Computed values

monoclinic In2Pd3Ag3Au2 in Pm
functional: LAK
remark: doubtful: it includes the strain energy of another functional's geometry
formation energy from the elements: -0.02 eV per atom

CoPd in R-3m, (10-10) surface, 6.1 Å film
functional: DFT-PBEsol
net magnetic moment μ: 1.13 μB/atom

trigonal ordered AlAs0.5Sb0.5 in P3m1, neutral native As interstitial (As_i), 48-atom supercell
functional: DFT-HSE06
remark: doubtful
total magnetization of the cell: 0.500 μB
highest spin moment of any atom: 0.063 μB

Ti2CSi in Pmn21, (100) surface, 7.5 Å film
functional: r2SCAN+rVV10
average DOS within approximately ±0.2 eV of the Fermi level: 0.435 states/eV per atom

Ba5Ta2Nb2O15 in P-3m1
functional: DFT-PBE
electron effective mass m*: 0.85 m_e

monoclinic ordered Ge0.5Si0.5O2 in P2/c, (001)-oriented surface, film thickness 7.0 Å
functional: DFT-PBE
electron affinity: 4.50 eV

tetragonal ordered AlP0.5As0.5 in P-4m2
functional: DFT-PBE
calculated energy gap: 1.27 eV

orthorhombic PdIrSi2 in Pmn2_1, (100)-oriented surface, film thickness 7.0 Å
functional: DFT-PBE
electron affinity: 4.69 eV

orthorhombic PtTiSi2 in Pmn2_1, (100)-oriented surface, film thickness 4.0 Å
functional: DFT (LDA)
work function φ: 4.84 eV

1T-hafnium(IV) selenide in P-3m1, nanosheet, 2 layers thick
functional: HSE06@PBE
calculated minimum direct energy gap: 2.409 eV
observed: bulk HfSe2 (1T, P-3m1): smallest direct gap 2.02 eV (reflectivity)

hexagonal TaTiSi2 in P-6m2, (010)-oriented surface, film thickness 4.4 Å
functional: DFT-PBEsol
work function φ: 3.58 eV

rhombohedral BVCGe in R3m, nanosheet, 4 layers thick
functional: PBE+D3(BJ)
⟨dNN⟩: 1.955 Å
thickness between the outermost atoms: 26.08 Å
average layer spacing d_avg: 7.282 Å

trigonal ordered W0.5Mo0.5N in P-3m1
functional: DFT-PBEsol
remark: without LO-TO splitting
highest Γ-point phonon frequency: 633 cm^-1

cubic dilithium sulfide, (110)-oriented surface, film thickness 8.1 Å
functional: HSE06@PBE
electron affinity: 1.57 eV

rhombohedral copper aluminium ditelluride (CuAlTe2) in R-3m, Zn replacing Cu (Zn_Cu), substituted fraction x = 1/7
functional: MACE-MPA-0 (machine-learned potential)
substitution energy: -0.40 eV

monoclinic InAl4ScN6 in C2/m
functional: SCAN
remark: doubtful: it includes the strain energy of another functional's geometry
formation energy from the elements: -1.22 eV per atom

cubic Co2BeSi in Fm-3m
functional: AM05
average DOS within approximately ±0.2 eV of the Fermi level: 0.391 states/eV per atom
⟨vF⟩: 3.364 10⁵ m/s

Sn2S3Se in Pmn21, sheet, 1 layer
functional: HSE06@PBE
calculated minimum direct energy gap: 1.855 eV

Li2CoCl4 in Cmmm, Fe substituting for Co, 1 in 4
functional: DFT-PBEsol
remark: doubtful: the cells may be in different spin or electronic states, so their differences needn't come from the stated change
change in average atomic volume: -0.922 %

trigonal ordered W0.5Mo0.5STe in P3m1, neutral Mo on the W site (Mo_W), 24-atom host supercell, chemical potentials taken from the elemental phases
functional: rev-vdW-DF2
ΔEf: -0.44 eV

zinc-blende gallium monophosphide
functional: DFT-PBE
unit-cell parameter a: 5.506 Å
crystallographic density Dx: 4.007 g/cm^3
⟨dNN⟩: 2.384 Å
mean nearest-neighbour (NN) distance of gallium for a coordination number of 4: 2.384 Å
observed: a = 5.451 Å (zincblende, 300 K), density 4138 kg/m³ (zincblende, 298 K)

rhombohedral WSSe in R3m, nanosheet, 1L
functional: RPBE
remark: doubtful
ionization potential: 4.92 eV

cubic columbium (Nb) in Im-3m
functional: DFT-PBE
average volume per atom: 18.1 Å^3/atom
observed: volume 17.98 Å³/atom (diffraction)

orthorhombic ordered W0.2Mo0.8 in Fmmm, (010)-oriented surface, film thickness 6.7 Å
functional: DFT-PBEsol
work function φ: 4.85 eV